At the PBEsol level, cubic CaRuO3 (Pm-3m) shows a total magnetic moment per atom of 0.31 Bohr magnetons per atom. At the PBEsol level, H4MnO2Cl2 (C2/m) shows a total magnetic moment per atom of 0.56 Bohr magnetons per atom. According to PBE+U, CdCr3Mn4O12 (R-3) has a total magnetic moment per atom of 1.20 Bohr magnetons per atom. At the PBE level, MnZnO2 (Pmc2_1) (-1% biaxial strain in the (001) plane) shows a total magnetic moment per atom of 1.25 Bohr magnetons per atom. At the r2SCAN+rVV10 level, ordered MnSe0.25Te0.75 (P4mm) shows a total magnetic moment per atom of 0.00 Bohr magnetons per atom. At the rev-vdW-DF2 level, MnTe2 (Pa-3) (+3% biaxial strain in the (110) plane) shows a total magnetic moment per atom of 1.08 Bohr magnetons per atom. At the PBE+U level, SrMn2Sn2O7 (Cmcm) shows a total magnetic moment per atom of 0.00 Bohr magnetons per atom. According to PBEsol, Fe4CoNi3 (I4/mmm) (+1.5% uniaxial strain along [001]) has a total magnetic moment per atom of 1.63 Bohr magnetons per atom. At the PBE level, a sheet of VPt2S6 (on the lattice of VPt2Se6) shows a total magnetic moment per atom of 0.11 Bohr magnetons per atom. At the LDA level, CuGaO2 (P3m1) (+1% biaxial strain in the (0001) plane, other dimensions held) shows a total magnetic moment per atom of 0.00 Bohr magnetons per atom. At the PBEsol level, Fe5Co3Pt2 (P4/mmm) (-3% biaxial strain in the (001) plane, other dimensions held) shows a total magnetic moment per atom of 1.88 Bohr magnetons per atom. At the r2SCAN level, H12CuSiN2O6 (P-1) shows a total magnetic moment per atom of 0.05 Bohr magnetons per atom. According to LDA, VSnS4 (P3m1) has a total magnetic moment per atom of 0.17 Bohr magnetons per atom. At the PBE level, CoCu2Al2 (R3m) (-1% biaxial strain in the (0001) plane) shows a total magnetic moment per atom of 0.19 Bohr magnetons per atom. At the PBEsol level, tetrataenite (NiFe) (-1% biaxial strain in the (001) plane) shows a total magnetic moment per atom of 1.57 Bohr magnetons per atom. In experiments on unstrained Fe0.5Ni0.5 (alloy, Fm-3m), the saturation moment per atom is 1.69 μB (experimental value quoted from Swartzendruber et al.). According to PW91, a sheet of VTe2 has a total magnetic moment per atom of 0.00 Bohr magnetons per atom. According to WC, MnZnTe2 (R-3m) has a total magnetic moment per atom of 0.94 Bohr magnetons per atom. According to PBEsol, CrFeCoAg (F-43m) has a total magnetic moment per atom of 1.80 Bohr magnetons per atom. According to AM05, MnPS3 (C2/m) has a total magnetic moment per atom of 0.00 Bohr magnetons per atom. At the AM05 level, B2 MnAu (Pm-3m) (+1.5% biaxial strain in the (111) plane) shows a total magnetic moment per atom of 0.00 Bohr magnetons per atom. According to PW91, VAg3 (Pm-3m) (-1% uniaxial strain along [111]) has a total magnetic moment per atom of 0.87 Bohr magnetons per atom. At the r2SCAN+D4 level, ErSi2 (P6/mmm) (+2% uniaxial strain along [0001]) shows a total magnetic moment per atom of 0.79 Bohr magnetons per atom. According to LDA, CaY2CrO6 (R-3) (at 12 GPa) has a total magnetic moment per atom of 0.20 Bohr magnetons per atom. At the LDA level, Sr2CoVO6 (P4/mmm) (at 4 GPa) (remark: doubtful) shows a total magnetic moment per atom of 0.18 Bohr magnetons per atom.